Computed values

## Na2ZrCl6 (R-3)
rVV10 results
c13: 7.43 GPa
c33: 22.07 GPa
c44: 6.62 GPa
VRH Poisson's ratio: 0.267

## AgAuSn4 (P4/mmm)
DFT-LDA results
DOS within ~0.2 eV of EF: 0.584 states/eV per atom

## rock-salt ScN, under uniaxial strain of +4.5% in the [111] direction
DFT (PBEsol) results
lowest ω_opt(Γ) (< 0 if imaginary): 266.2 1/cm

## CdLa3O (Pm-3m)
PET-MAD-S 1.6 (machine-learned potential) results
remark: without LO-TO splitting
highest optical phonon frequency at Γ: 319 1/cm

## MgGeN2 (R-3m), +1% strain along [11-20], no Poisson relaxation
HSE06@PBE results
computed band gap: 3.50 eV
observed: MgGeN2 (Pna21): band gap = 4.28 eV (film, optical transmittance)

## HgMg3Se4 (P-43m)
LAK results
computed band gap: 1.97 eV

## BaCu2HfS4 (I222), +2.4% uniaxial strain along [100]
DFT (PBEsol) results
lowest ω_opt(Γ) (< 0 if imaginary): -31.23 1/cm
direction-averaged optical dielectric constant: 7.170
mean long-wavelength refractive index: 2.678

## C15 TiCo2 (Fd-3m)
r2SCAN meta-GGA results
volume per atom: 11.9 Å³ per atom
observed: volume = 12.55 Å³/atom (diffraction)

## KAu (Fm-3m)
DFT (PBEsol) results
computed band gap: 2.16 eV

## BaGa4Al3 (P4/mmm)
AM05 results
formation energy per atom: -0.21 eV atom⁻¹

## wurtzite MgSe, (11-20) biaxial strain, ε = +1.2%
r2SCAN meta-GGA results
remark: without LO-TO splitting
highest optical phonon frequency at Γ: 297 1/cm

## Sc4S2TeSeH4 (C2/m)
r2SCAN meta-GGA results
D_calc: 4.496 g cm⁻³
average distance from each atom to its closest neighbor: 2.288 Å
a-axis lattice constant: 16.28 Å
lattice parameter b: 3.585 Å
c-axis lattice parameter: 6.223 Å
interaxial angle β in the conventional cell: 112.4 °

## Sr2TaNbF14 (Pm)
DFT (PBEsol) results
volume per atom: 13.1 Å³ per atom

## sphalerite-type CdSe, under uniaxial strain of -1.5% in the [110] direction
DFT (PBEsol) results
lowest ω_opt(Γ) (< 0 if imaginary): 167.0 1/cm

## ZnAl2SnN4 (I-42m)
r2SCAN meta-GGA results
computed band gap: 2.06 eV

## ZrNi2Si2 (I4/mmm)
DFT-LDA results
DOS within ~0.2 eV of EF: 0.575 states/eV per atom

## La3Ga2 (I4/mmm), (001) biaxial strain, ε = +3%
DFT (PBEsol) results
lowest ω_opt(Γ) (< 0 if imaginary): 41.89 1/cm

## Pt2CuB (P-3m1)
DFT-LDA results
volume per atom: 12.6 Å³ per atom

## LiCuH (P4/mmm)
DFT (PBEsol) results
direction-averaged ρλ: 9.060 10⁻¹⁶ Ω m²
basal-plane resistivity scaling figure of merit (ρ0λ): 8.149 10⁻¹⁶ Ω m²
out-of-plane (c-axis) ρλ product: 11.67 10⁻¹⁶ Ω m²
VRH Poisson's ratio: 0.294
speed of sound (longitudinal, polycrystalline): 5.144 km/s
aggregate shear-wave velocity VS: 2.778 km/s

## LaCo2B2 (I4/mmm), (001) biaxial strain, ε = -2%
DFT (PBEsol) results
ρ(300 K): 19.2 micro-ohm cm
observed: unstrained LaCo2B2 (I4/mmm): resistivity = 70 μΩ cm (polycrystal, 300 K, DC four-probe)

## LiClF2 (R-3m)
r2SCAN meta-GGA results
remark: doubtful: two programs disagree under PBEsol
c-axis lattice parameter: 16.89 Å

## SrScAgSe3 (Cmcm)
DFT (PBEsol) results
volume per atom: 23.1 Å³ per atom

## AgCuHgSnS4 (I-4)
B3PW91 results
computed min. direct gap: 1.112 eV

## CoSi2 (I4/mcm), P = 4.5 GPa
HSE06 hybrid DFT results
volume per atom: 11.4 Å³ per atom
observed: CoSi2 (Fm-3m) at ambient pressure: volume = 12.87 Å³/atom (diffraction)

## MgPb3Sn2Te6 (C2/m)
r2SCAN meta-GGA results
formation energy per atom: -0.49 eV atom⁻¹

## BaLi2Se2 (I4/mmm)
PET-OMAD-S (machine-learned potential) results
remark: without LO-TO splitting
highest optical phonon frequency at Γ: 388 1/cm

## BaPt5 (P6/mmm)
r2SCAN meta-GGA results
computed band gap: 0.00 eV

## Ca2Pt3Cu (R-3m)
HSE06 hybrid DFT results
volume per atom: 18.2 Å³ per atom

## LiRuSb2O6 (R3)
SevenNet-l3i5 (machine-learned potential) results
remark: doubtful: it relaxed to a cell whose proportions differ from the given one's by over 8%
formation energy per atom: -1.27 eV atom⁻¹

## Be4ZnCdSe6 (P1)
MACE-MPA-0 (machine-learned potential) results
formation energy per atom: -0.72 eV atom⁻¹

## TaIr2Ga (P4/mmm)
WC results
DOS within ~0.2 eV of EF: 0.390 states/eV per atom
mean Fermi velocity ⟨vF⟩: 7.531 10⁵ m/s

## Ga4AlP4As (Imm2)
DFT (PBEsol) results
formation energy per atom: -0.41 eV atom⁻¹